First-principles data

Ir2Ga2Sn (Pbcn) | DFT (r2SCAN) | calculated band-gap energy: 0.00 eV
full-Heusler Co$_2$MnSi, pair: Mn Si | PET-OMATPES, in a cluster expansion on structures that the potential relaxed and DFT didn't | order–disorder temperature T$_{OD}$ from a cluster expansion (CE) of ML-potential energies: 3400 K | complete disordering temperature (MLIP-based cluster expansion): 3540 K | fraction of antisite defects at 1000 K (ML potential cluster expansion): 0.0 % | E$_{ord}$ (MLIP-CE): 95 meV atom⁻¹
hexagonal NaYPt$_6$Au$_2$B$_2$ (P6/mmm, No. 191) | DFT (r2SCAN) | atomic volume: 16.6 A^3/atom
cubic FePd$_6$Cu intermetallic (Fm$\bar{3}$m, No. 225) | DFT (r2SCAN) | largest atom-resolved magnetic moment: 3.55 μB | magnetization: 0.54 T | absolute spin polarisation at the Fermi level: 49 % | energetic preference for ferromagnetism over the lowest-lying alternative ordering: 86 meV per magnetic atom
orthorhombic MgTh$_2$N$_3$ (magnesium thorium nitride) (Immm, No. 71) | DFT (r2SCAN) | K$_0$: 170 GPa
monoclinic La$_2$Cu$_2$O$_5$ (lanthanum copper oxide) (Pm, No. 6) | r²SCAN+U | K$_0$: 104 GPa
orthorhombic LiAlCr$_2$V$_2$O$_8$ (Cmc2$_1$, No. 36) | r²SCAN+U | heat of formation: -2.61 eV per atom
triclinic Lu$_8$Si$_4$O$_{19}$ (P1, No. 1) | DFT (r2SCAN) | net magnetization: 0.00 μB per atom
tetragonal LiTlCd$_2$Te$_4$ (lithium thallium cadmium telluride) (I$\bar{4}$2m, No. 121) | r²SCAN+rVV10 | heat of formation: -0.52 eV per atom
tetragonal YAlSi (yttrium aluminum silicide) (I4$_1$md, No. 109) | DFT (r2SCAN) | net magnetization: 0.00 μB per atom
monoclinic Bi$_3$Mo$_4$O$_{16}$ (bismuth molybdenum oxide) (Cc, No. 9) | DFT (r2SCAN) | atomic volume: 13.6 A^3/atom
tetragonal LiTcO$_2$F$_4$ (P$\bar{4}$2$_1$m, No. 113) | r²SCAN+rVV10 | heat of formation: -2.27 eV per atom
K4Cu2Te2S (P-1) | DFT (r2SCAN) | heat of formation: -0.89 eV per atom
orthorhombic Y$_7$Co$_6$Al$_5$ intermetallic (Pmn2$_1$, No. 31) | DFT (r2SCAN) | density ρ: 5.32 g/cc | decomposition energy ΔE$_d$ (compound minus competing phases): 52 meV atom⁻¹ | crystal binding energy relative to isolated atoms: 4.46 eV per atom | density of states at the Fermi level: 0.51 per eV per atom
monoclinic AgInZrF$_8$ (silver indium zirconium fluoride) (C2/c, No. 15), (001) facet | DFT (r2SCAN) | surface energy per unit area: 0.46 J m⁻²
rock-salt InAs(100) (Fm$\bar{3}$m, No. 225) | DFT (r2SCAN) | electron work function: 4.70 eV [experimental value: InAs (phase not stated): work function 4.5 eV (2e+17 carriers per cm³, 4 K, electron field emission)]
tetragonal Cs$_2$PtIn$_4$ intermetallic (I4/mmm, No. 139) | r²SCAN+rVV10 | atomic volume: 42.1 A^3/atom
half-Heusler MgAuSn(110) | DFT (r2SCAN) | electron work function: 4.37 eV
Ca4IrSn12 (Im-3m) | DFT (r2SCAN) | net magnetization: 0.00 μB per atom
tetragonal SiTe$_2$ (P4$_2$/nmc, No. 137) | HSE06+D3 | heat of formation: -0.02 eV per atom
rhombohedral MgAl$_2$Te$_4$ (magnesium aluminum telluride) (R$\bar{3}$m, No. 166) | r²SCAN+rVV10 | atomic volume: 30.8 A^3/atom
LiLa2SbO6 (P21/c), (011) surface | DFT (r2SCAN) | surface energy per unit area: 0.96 J m⁻²
monoclinic CaY$_2$HfTe$_6$ (calcium yttrium hafnium telluride) (C2/m, No. 12), element: Te | r²SCAN+rVV10 | Te vacancy formation energy E$_{vac}$ at the surface: 3.64 eV
BaNiPdGe2 (I-4m2) | revTPSS | atomic volume: 20.6 A^3/atom
hexagonal Nb$_2$Si (niobium silicide) (P6$_2$22, No. 180) | DFT (PBEsol) | K$_0$: 205 GPa
Sr2MgTeO6 (I4/m), (101) surface | DFT (r2SCAN) | VBM depth below vacuum: 4.49 eV
FeO (P-1) | r²SCAN+U+rVV10 | atomic volume: 10.2 A^3/atom [experimental value: FeO (R-3m): volume 10.04 Å³/atom (12 K, diffraction)]
monoclinic Sc$_4$Te$_4$Se (C2/m, No. 12), neutral Se monovacancy | r²SCAN+rVV10 | change in total cell magnetization due to one vacancy: 0.00 μB
orthorhombic NaAuIn$_3$Pb intermetallic (Cmcm, No. 63), compare: mixture | RPBE | volume V from the Hammer–Hansen–Nørskov functional (RPBE): 28.00 A^3/atom | RPBE enthalpy of formation ΔH$_f$ at 0 K: -0.178 eV per atom
tetragonal CdZn$_{19}$Sn$_{20}$N$_{40}$ (cadmium zinc tin nitride) (P$\bar{4}$, No. 81) | hybrid DFT (HSE06) | calculated band-gap energy: 1.22 eV
orthorhombic Ra$_3$ZnTe$_4$ (radium zinc telluride) (Pnma, No. 62) | r²SCAN+rVV10 | net magnetization: 0.00 μB per atom
cubic ThPt$_3$ intermetallic (Pm$\bar{3}$m, No. 221) | DFT (r2SCAN) | heat of formation: -1.12 eV per atom